Computed values

the RPA on formation and cohesion (on PBE's orbitals) gives rocksalt CZr a compound formation energy from RPA total energies of -1.01 eV per atom and a RPA cohesive energy of 7.45 eV per atom. Experimentally, it has a formation enthalpy of -207.1 kJ/mol (298 K) and a cohesive energy of 360 kcal/mol.
r2SCAN+rVV10 gives Cl$_{2}$N$_{2}$TiZr in Pmm2 a heat of formation of -1.97 eV per atom.